Calculated properties

LDA run on Sc3Rh2In3 in P-62m finished: DOS near EF (about ±0.4 eV) = 0.634 states/eV per atom
r2SCAN run on EuNiGe3 in I4mm finished: net magnetic moment μ = 1.4 μB per atom; vs expt.: saturation moment per atom = 1.4 μB (BaNiSn3-type tetragonal, single crystal, in a saturating field, 1.8 K, single-crystal magnetisation)
MS-B86bl run on Sc3HfZr2Ru3Ir3 in Imm2 finished: computed band gap = 0.0 eV
r2SCAN run on ordered La4As2.5P0.5 in I-4 finished: lattice parameter along the a axis = 9.181 Å, unit-cell edge length c = 9.212 Å
r2SCAN run on Sc2PdAg in Fm-3m finished: DOS near EF (about ±0.4 eV) = 0.728 states/eV per atom
r2SCAN run on CaZn2AlSi in I-4m2, neutral Ca vacancy, 25-atom cell finished: avg. 1NN radial relaxation around the defect (+ outward, − inward) = -0.028 Å, greatest distance moved by any host atom = 0.099 Å
r2SCAN run on AgCu7 in I4/mmm, (100) surface, 3.7 Å film (remark: doubtful) finished: DOS near EF (about ±0.2 eV) = 0.182 states/eV per atom
r2SCAN run on Ti2Si in P-62m, (10-10) surface, 5.9 Å film finished: computed band gap = 0.0 eV
r2SCAN run on Zr5CoPb3 in P63/mcm finished: DOS near EF (about ±0.4 eV) = 0.834 states/eV per atom
r²SCAN+rVV10 run on ordered ZnS0.125Se0.875 in P1, neutral native Se interstitial, 32-atom cell, from the pure elements finished: energy of formation = 2.4 eV
vdW-DF-cx run on In6Se5S in P3m1, S-site Cl, 1 in 4 (remark: doubtful: the moment doesn't fit the electron count, so bands are partly filled on this k-mesh) finished: total spin magnetic moment of the cell = 0.501 Bohr magnetons, maximum spin magnetic moment on a single atom = 0.085 Bohr magnetons
GAM run on Cu2Ag4ZnO8 in I4/mmm finished: DOS near EF (about ±0.4 eV) = 0.508 states/eV per atom
r2SCAN run on Cu3Al in P6_3/mmc, (0001)-oriented surface, 8.4 Å film finished: mean distance to the closest neighbouring atom = 2.558 Å, slab thickness d between the centres of the outermost atoms = 6.461 Å, minimum atomic pair distance r_min = 2.554 Å
HSE12s run on Zr8Ge2C3N3 in P-3m1, neutral Zr vacancy (next to 6 N), 48-atom cell finished: DOS near EF (about ±0.4 eV) = 0.246 states/eV per atom
TM run on WSn3S4Se4 in R3m finished: DOS near EF (about ±0.4 eV) = 0.425 states/eV per atom
LDA (VWN) run on Rh8Sn in I4/mmm, (110)-oriented surface, 11.5 Å film (remark: doubtful: it includes the strain energy of another functional's geometry) finished: surface energy σ = 2.9 J m⁻²
r2SCAN run on MgTi4Rh5 in P4/mmm, (110)-oriented surface, 6.6 Å film finished: E_vac − EF = 4.4 eV
HSE06+D3(BJ) run on InGaSSe in C2/m, neutral O interstitial, 24-atom cell finished: computed width of the largest electronic gap close to EF = 1.957 eV, computed occupied-unoccupied gap = 1.957 eV
HSE06 run on MgFeRhPt in F-43m, (110)-oriented surface, 4.3 Å film (remark: doubtful: it includes the strain energy of another functional's geometry) finished: surface energy σ = 1.6 J m⁻²
HISS run on AgCu2TiS4 in I-42m finished: DOS near EF (about ±0.4 eV) = 0.552 states/eV per atom
r2SCAN run on Zr2O in P-3m1, O-site N, 1 in 9 finished: DOS near EF (about ±0.4 eV) = 0.339 states/eV per atom
PBEsol run on Ti4VIr3 in I4/mmm, (100)-oriented surface, 6.5 Å film finished: DOS near EF (about ±0.2 eV) = 1.004 states/eV per atom, spin polarization ratio near the Fermi energy = 1.67 %, maximum spin magnetic moment on a single atom = 1.994 Bohr magnetons
r²SCAN+SOC run on Nb4Mo8IrRh3 in Cm (remark: doubtful: it includes the strain energy of another functional's geometry) finished: ΔH_mix relative to NbMo2Ir (Ama2) and NbMo2Rh (Ama2) = -0.963 meV atom⁻¹
B1WC run on Sc5CuSe6S2 in R3m finished: computed band gap = 2.0 eV
PBEsol run on CaYAuGe in F-43m, (110)-oriented surface, 10.1 Å film (remark: doubtful) finished: DOS near EF (about ±0.2 eV) = 0.224 states/eV per atom
r2SCAN run on Sr2AuIn6 in P-3m1, In-site Ag, 1 in 36 (remark: doubtful: the k-mesh, or the interpolation on it, may be too coarse) finished: energy of substitution = 0.4 eV
PBEsol run on Zr2Ti2Zn2GaSi in C222 finished: DOS near EF (about ±0.4 eV) = 0.720 states/eV per atom, ΔH_mix relative to ZrTiZnGa (I-4m2) and ZrTiZnSi (I-4m2) = -4.180 meV atom⁻¹
HSE06 run on TaMo3Se4Te4 in Cm, neutral Mo vacancy (site 1 of 3), 24-atom cell finished: DOS near EF (about ±0.4 eV) = 0.275 states/eV per atom
HSE06 run on ordered Hf0.5Zr0.5SSe, 2D slab (remark: doubtful) finished: electron affinity (EA) = 4.8 eV
r2SCAN run on ordered Si1.5Ge0.5C in Pmn2_1, (100)-oriented surface, 7.8 Å film finished: E_vac − E_VBM = 5.1 eV
HSE06 run on TaAuAg, thin film exposing the (110) face, about 8 Å thick finished: DOS near EF (about ±0.2 eV) = 0.527 states/eV per atom
r2SCAN run on CaIn2SnO6 in R3, neutral In vacancy (site 1 of 2), 30-atom cell, from the pure elements (remark: doubtful: the cell, or its vacuum, may be too small for this result) finished: energy of formation = 8.9 eV